Calculated properties

Task: estimate the MACE-MPA-0 (machine-learned potential) result for orthorhombic NiAuIn [#74] (+3% uniaxial strain along [010]) (remark: without LO-TO splitting).
Answer: top optical phonon 209 cm-1

Q: What does GGA-PBEsol give for orthorhombic AgInSn2 [#25] (remark: without LO-TO splitting)?
A: The top optical phonon is 110 cm-1.

Q: What does CHGNet 0.3.0 (machine-learned potential) give for rhombohedral TiVMo2O6 [#146] (remark: doubtful: it relaxed to a cell whose proportions differ from the given one's by over 8%; without LO-TO splitting)?
A: The top optical phonon is 461 cm-1.

Q: What does GGA-PBEsol give for rhombohedral ordered AlAs0.2Sb0.8 [#160]?
A: The mean electron mass is 0.11 m_e.

Q: What does vdW-DF-cx give for monoclinic Zr2P2O [#12] (-1% biaxial strain in the (100) plane) (remark: doubtful: the result may owe much to the strain of another method's geometry)?
A: The density of states within about 0.2 eV of the Fermi level is 0.176 states/eV per atom.

Task: estimate the GGA-PBEsol result for orthorhombic Ca2NiP [#38].
Answer: Poisson's ratio (Hill average) 0.281, longitudinal speed of sound in a polycrystal 5.300 km/s, transverse speed of sound in a polycrystal 2.926 km/s and elastic Debye temperature 351.5 K

Task: estimate the r²SCAN result for orthorhombic Zr4RhCu [#65] (on the lattice of Ti4RhCu) (remark: without LO-TO splitting).
Answer: top optical phonon 317 cm-1

Task: estimate the rVV10 result for orthorhombic CuGeO3 [Pmma] (-1% uniaxial strain along [010]) (remark: not the ground state).
Answer: volume 12 Å³/atom
Experiment gives unstrained CuGeO3 (Pmma) a volume of 11.98 Å³/atom (diffraction).

Q: What does GGA-PBEsol give for triclinic ordered AuAl0.5Ga0.5S0.5Se1.5 [#1]?
A: The volume is 23 Å³/atom.

Q: What does HSE give for orthorhombic Ti2WPd3Ge3 [#38]?
A: The density of states within about 0.2 eV of the Fermi level is 0.469 states/eV per atom.

Task: estimate the r²SCAN result for rhombohedral ordered Cd0.2Zn0.8Se0.8Te0.2 [#160] (+0.8% biaxial strain in the (11-20) plane).
Answer: volume 25 Å³/atom

Task: estimate the TM result for orthorhombic NiSi2 [#58] (on the lattice of PtSi2).
Answer: density of states within about 0.2 eV of the Fermi level 0.397 states/eV per atom